DFT results

Cd6Te5Se (Cm), +0.75% biaxial strain in the (010) plane | HSE06 | lowest zone-center optical phonon frequency (negative if imaginary) 28.87 cm-1
trigonal Pb$_2$BO$_3$Br (P321, no. 150) | mBEEF | hole effective mass (harmonic mean over directions) 1.159 mₑ
SrPbF6 (R-3) | HSE06 | computed E$_g$ 6.06 eV
orthorhombic AlBP$_2$ (Pmc2$_1$, no. 26) | TPSS | computed E$_g$ 0.52 eV
tetragonal NaGaSnO$_4$ (I$\bar{4}$, no. 82) | PBEsol | ΔH$_f$ -1.72 eV atom⁻¹
rhombohedral In$_5$Al$_2$P$_4$As$_3$ (R3m, no. 160) | DD-r²SCANH+SOC | computed E$_g$ 1.35 eV
Mg4TeS3 (P-43m) | vdW-DF3-opt2 | aggregate shear-wave velocity V$_S$ 2.533 km s⁻¹ | θ$_D$ from elastic constants 289.2 K
trigonal Ga$_4$In$_2$As$_5$Sb (P3m1, no. 156) | PBEsol (remark: without LO-TO splitting) | top zone-centre optical mode 257 cm-1
beta-As2Te3 (R-3m), -1.5% uniaxial strain along [0001] | rVV10 | volume per atom 29.3 Å³/atom; vs experiment: unstrained As2Te3 (C2/m): volume 28.35 Å³/atom (300 K, diffraction)
HfZr2S3Se3 (P3m1) | HSE06+D3(BJ) | lowest zone-center optical phonon frequency (negative if imaginary) 25.42 cm-1
hexagonal Ti$_6$BAs$_2$ (P$\bar{6}$2m, no. 189) | LDA | electronic DOS in a window of about ±0.2 eV centered on the Fermi energy 0.405 states/eV per atom
monoclinic Lu$_4$PAsBiSb (P2/m, no. 10) | MACE-MPA-0 (machine-learned potential) (remark: without LO-TO splitting) | top zone-centre optical mode 256 cm-1